Calculated properties

Al5P3O3 (Pmm2) was studied in DFT-r2SCAN, where its ρ_calc equals 2.331 g/cm³, its mean NN distance equals 1.945 angstrom, its unit cell dimension a equals 3.504 angstrom, its b-axis length equals 10.70 angstrom, its c equals 5.244 angstrom and its mean P-site bond distance (CN = 4) equals 2.333 angstrom.
Within DFT-r2SCAN, BaCaZnAu2 (I-4m2) is found to have a ρ_calc of 8.015 g/cm³, a mean NN distance of 3.020 angstrom, a unit cell dimension a of 4.445 angstrom, a c of 13.35 angstrom and a mean Zn-site bond distance (CN = 8) of 3.029 angstrom.
Within DFT-r2SCAN, CdZn3SeTe3 (Amm2) is found to have a ρ_calc of 5.570 g/cm³, a mean NN distance of 2.609 angstrom, a unit cell dimension a of 4.324 angstrom, a b-axis length of 8.665 angstrom, a c of 12.26 angstrom and a mean Cd-site bond distance (CN = 4) of 2.751 angstrom.
EuLaPd2Sb2 (P-3m1) was studied in DFT-PBEsol, where its ρ_calc equals 8.481 g/cm³, its mean NN distance equals 2.853 angstrom, its unit cell dimension a equals 4.545 angstrom, its c equals 8.179 angstrom and its mean Eu-site bond distance (CN = 12) equals 3.314 angstrom.
Within DFT-r2SCAN, Ba2SiO4 (I4/mmm) is found to have a ρ_calc of 6.222 g/cm³, a mean NN distance of 2.069 angstrom, a unit cell dimension a of 3.882 angstrom, a c of 12.98 angstrom and a mean Si-site bond distance (CN = 6) of 1.874 angstrom. Measurements on Ba2SiO4 (Pnma) find a density of 5.48 g/cm³ (Eu2+-activated phosphor).
Within DFT-r2SCAN, Sr2AuAg (P4/mmm) is found to have a ρ_calc of 6.986 g/cm³, a mean NN distance of 3.314 angstrom, a unit cell dimension a of 3.849 angstrom, a c of 7.702 angstrom and a mean Au-site bond distance (CN = 8) of 3.294 angstrom.
Within DFT-HSE06, AuAgCl6 (R-3) is found to have a ρ_calc of 4.236 g/cm³, a mean NN distance of 2.387 angstrom, a unit cell dimension a of 6.389 angstrom, a c of 17.21 angstrom and a mean Cl-site bond distance (CN = 2) of 2.534 angstrom.
Within DFT-r2SCAN, RbAlTe2 (I4/mcm) is found to have a ρ_calc of 4.372 g/cm³, a mean NN distance of 2.870 angstrom, a unit cell dimension a of 8.915 angstrom, a c of 7.027 angstrom and a mean Rb-site bond distance (CN = 10) of 3.736 angstrom.
Within DFT-r2SCAN, half-Heusler NbIrSn (biaxial ε_∥ = +0.8%, (001) plane) is found to have a ρ_calc of 11.14 g/cm³, a mean NN distance of 2.694 angstrom, a shortest Nb nearest-neighbour distance of 2.694 angstrom, a longest center-to-vertex distance in the Nb coordination polyhedron of 2.694 angstrom and a strain perpendicular to the (001) plane of -0.768 %.
ZnHgTe2 (P3m1) was studied in DFT-r2SCAN, where its ρ_calc equals 6.778 g/cm³, its mean NN distance equals 2.704 angstrom, its unit cell dimension a equals 4.467 angstrom, its c equals 7.390 angstrom and its mean Zn-site bond distance (CN = 4) equals 2.689 angstrom.
Within DFT-PBEsol, CaSnZnSb2 (Cmc21) is found to have a ρ_calc of 5.865 g/cm³, a mean NN distance of 2.884 angstrom and a mean Ca-site bond distance (CN = 11) of 3.419 angstrom.
Within DFT-HSE06, NaScW2O8 (I-4) is found to have a ρ_calc of 6.663 g/cm³, a mean NN distance of 1.875 angstrom, a unit cell dimension a of 5.064 angstrom, a c of 10.96 angstrom and a mean Sc-site bond distance (CN = 8) of 2.270 angstrom. When NaScW2O8 (P2/c) is measured, the density is 6.34 g/cm³ (single crystal).
Within DFT-r2SCAN, Ta2MoNi (P4/mmm) is found to have a ρ_calc of 13.83 g/cm³, a mean NN distance of 2.715 angstrom, a unit cell dimension a of 3.209 angstrom, a c of 6.021 angstrom and a mean Mo-site bond distance (CN = 14) of 2.912 angstrom.
CuAgIn4Sn4 (Amm2) was studied in DFT-PBEsol, where its ρ_calc equals 7.881 g/cm³, its mean NN distance equals 3.023 angstrom, its unit cell dimension a equals 4.629 angstrom, its b-axis length equals 4.487 angstrom, its c equals 22.43 angstrom and its average distance from Ag to its 12 nearest neighbors equals 3.024 angstrom.
Within DFT-r2SCAN, BaCa3Se4 (Pm-3m) is found to have a ρ_calc of 4.055 g/cm³, a mean NN distance of 3.085 angstrom, a unit cell dimension a of 6.170 angstrom, an average distance from Ba to its 6 nearest neighbors of 3.085 angstrom and an average distance from Ca to its 6 nearest neighbors of 3.085 angstrom.
Na2TeBr3Cl3 (Cm) was studied in DFT-r2SCAN, where its ρ_calc equals 3.096 g/cm³, its mean NN distance equals 2.651 angstrom, its unit cell dimension a equals 10.53 angstrom, its b-axis length equals 8.954 angstrom, its c equals 7.245 angstrom and its lattice angle β of the conventional cell equals 125.3 degrees.
Within DFT-r2SCAN, BeCd2Te3 (Cmc21) is found to have a ρ_calc of 5.619 g/cm³, a mean NN distance of 2.581 angstrom, a unit cell dimension a of 13.22 angstrom, a b-axis length of 7.648 angstrom, a c of 7.207 angstrom and a mean Cd-site bond distance (CN = 4) of 2.837 angstrom.
Within DFT-r2SCAN, Sr2HfSe4 (Pbam) is found to have a ρ_calc of 5.601 g/cm³, a mean NN distance of 2.784 angstrom, a unit cell dimension a of 7.667 angstrom, a b-axis length of 12.46 angstrom, a c of 4.158 angstrom and an average first-shell bond length around the Se site of 2.720 angstrom.
Within DFT-r2SCAN, ZrV2Ga4 (I4/mmm) is found to have a ρ_calc of 7.344 g/cm³, a mean NN distance of 2.579 angstrom, a unit cell dimension a of 6.434 angstrom, a c of 5.156 angstrom and a mean Zr-site bond distance (CN = 4) of 2.758 angstrom. In experiments on it, a = 6.462, c = 5.207 Å.
Within DFT-HSE06, KNO3 (R32) is found to have a ρ_calc of 1.886 g/cm³, a mean NN distance of 1.554 angstrom, a unit cell dimension a of 5.563 angstrom, a c of 9.964 angstrom and a mean K-site bond distance (CN = 6) of 2.772 angstrom. In the lab, KNO3 (saltpeter, Pnma) shows a density of 2.11 g/cm³ (283.8 K).
Mg2Sn4BiAs3 (Cm) was studied in DFT-PBEsol, where its ρ_calc equals 6.264 g/cm³, its mean NN distance equals 2.810 angstrom, its unit cell dimension a equals 16.40 angstrom, its b-axis length equals 4.500 angstrom, its c equals 6.880 angstrom and its lattice angle β of the conventional cell equals 90.99 degrees.
Within DFT-r2SCAN, Cd8S5Te3 (P3m1) is found to have a ρ_calc of 5.192 g/cm³, a mean NN distance of 2.623 angstrom, a unit cell dimension a of 4.342 angstrom, a c of 28.26 angstrom and a mean Cd-site bond distance (CN = 4) of 2.662 angstrom.
Within DFT-r2SCAN, CaZn2Al2 (I4/mmm) is found to have a ρ_calc of 3.932 g/cm³, a mean NN distance of 2.651 angstrom, a unit cell dimension a of 4.109 angstrom, a c of 11.25 angstrom and a mean Ca-site bond distance (CN = 16) of 3.318 angstrom. Measurements on it find a = 4.127, c = 11.671 Å.
CsRb3Au2Bi2 (Pm) was studied in DFT-r2SCAN, where its ρ_calc equals 6.075 g/cm³, its mean NN distance equals 3.178 angstrom, its unit cell dimension a equals 6.677 angstrom, its b-axis length equals 7.234 angstrom, its c equals 7.254 angstrom and its lattice angle β of the conventional cell equals 110.4 degrees.